Calculated properties

Formula  Space group  Functional  Remark  Result  expt.
V$_{2}$Fe$_{3}$Pt$_{3}$  P4/mmm  r²SCAN  the magnetic order is undecided  largest atomic moment 3.09 μB; magnetisation 0.00 T; size of the spin polarisation at Fermi level 0.00 %; lead of parallel spins over the best other order -4 meV per magnetic atom  -
CsCl-type ZrCo  -  r²SCAN  -  largest atomic moment 1.50 μB; magnetisation 0.35 T; size of the spin polarisation at Fermi level 56 %; lead of parallel spins over the best other order 16.9 meV per magnetic atom  -
DyScTe  P4/nmm  r²SCAN  4f moments left out; the magnetic order is undecided  largest atomic moment 0.48 μB; magnetisation 0.00 T; size of the spin polarisation at Fermi level 0.00 %; lead of parallel spins over the best other order -2 meV per magnetic atom  -
Y166  P6/mmm, #191  r²SCAN  the magnetic order is undecided  largest atomic moment 3.77 μB; magnetisation 0.95 T; size of the spin polarisation at Fermi level 33 %; lead of parallel spins over the best other order 1 meV per magnetic atom  ordered moment 2.26 μB (single crystal, for Mn, 3 K, saturation magnetization per Mn)
Cr3Si-type V$_{3}$Ni  -  r²SCAN+rVV10  -  largest atomic moment 0.41 μB; magnetisation 0.00 T; size of the spin polarisation at Fermi level 0.00 %; lead of parallel spins over the best other order -6 meV per magnetic atom  -
Sr$_{7}$CuTi$_{6}$Ir$_{2}$O$_{24}$  Cm  r²SCAN  the magnetic order is undecided  largest atomic moment 0.56 μB; magnetisation 0.07 T; size of the spin polarisation at Fermi level 91 %; lead of parallel spins over the best other order -1 meV per magnetic atom  -
MnRh4Ge2  R-3m  r²SCAN  -  largest atomic moment 3.74 μB; magnetisation 0.00 T; size of the spin polarisation at Fermi level 0.00 %; lead of parallel spins over the best other order -36 meV per magnetic atom  -
perovskite SmNiO$_{3}$  Pnma  r²SCAN  4f moments left out  largest atomic moment 0.96 μB; magnetisation 0.22 T; size of the spin polarisation at Fermi level 100 %; lead of parallel spins over the best other order 20 meV per magnetic atom  -
K2CuF4  Cmce  r²SCAN+U+rVV10  the magnetic order is undecided  largest atomic moment 0.79 μB; magnetisation 0.11 T; lead of parallel spins over the best other order 0.0 meV per magnetic atom  -
hcp Sc  P63/mmc  r²SCAN+rVV10  -  largest atomic moment 0.45 μB; magnetisation 0.32 T; size of the spin polarisation at Fermi level 16 %; lead of parallel spins over the best other order 13.5 meV per magnetic atom  -
lanthanum orthoferrite (LaFeO$_{3}$)  -  HSE06  -  largest atomic moment 3.97 μB; magnetisation 0.00 T; lead of parallel spins over the best other order -214 meV per magnetic atom  ordered moment 4.6 μB (orthorhombic perovskite, for Fe), saturation magnetisation 0.00829 T (orthoferrite (perovskite), 298 K, weak net moment of canted antiferromagnet)
La3Co4Si4  I-43m  r²SCAN  -  largest atomic moment 0.96 μB; magnetisation 0.00 T; size of the spin polarisation at Fermi level 0.00 %; lead of parallel spins over the best other order -55 meV per magnetic atom  -
Ti$_{6}$CoAs$_{2}$  P-62m  r²SCAN  -  largest atomic moment 0.38 μB; magnetisation 0.00 T; size of the spin polarisation at Fermi level 0.00 %; lead of parallel spins over the best other order -4 meV per magnetic atom  -
double perovskite Ca$_{2}$MnReO$_{6}$  -  r²SCAN  -  largest atomic moment 3.86 μB; magnetisation 0.00 T; lead of parallel spins over the best other order -23 meV per magnetic atom  ordered moment 4.35 μB (for Mn, at 2 K, by neutron diffraction, on a powder)
Mg$_{15}$Hf$_{48}$CrN$_{16}$  Fmm2  r²SCAN  the magnetic order is undecided  largest atomic moment 3.26 μB; magnetisation 0.00 T; size of the spin polarisation at Fermi level 0.00 %; lead of parallel spins over the best other order -2 meV per magnetic atom  -
BaSrNi  P2$_{1}$/m  r²SCAN+rVV10  -  largest atomic moment 0.37 μB; magnetisation 0.00 T; size of the spin polarisation at Fermi level 0.00 %; lead of parallel spins over the best other order -26 meV per magnetic atom  -